BiMnOsO6 (bismuth manganese osmium oxide) in P312, no. 149
functional: r²SCAN
magnetisation μ0M in r2SCAN: 0.00 T

KPaF6 (potassium protactinium fluoride) in Fm-3m, no. 225
functional: r²SCAN
density: 2.98 g/cm³
cohesive energy: 5.40 eV/atom

wurtzite-stannite Ag2HgGeS4
functional: r2SCAN+rVV10
shear modulus: 14 GPa
Young's modulus: 39 GPa

KYbO2 (potassium ytterbium oxide) in P63/mmc, no. 194
functional: LDA
largest atomic moment: 0.79 μB
magnetisation: 0.20 T
size of the spin polarisation at Fermi level: 100 %
lead of parallel spins over the best other order: 0.0 meV per magnetic atom
experimental value: KYbO2 (R-3m): saturation moment per atom 0.3675 μB (powder, 0.54 K, pulsed-field magnetization)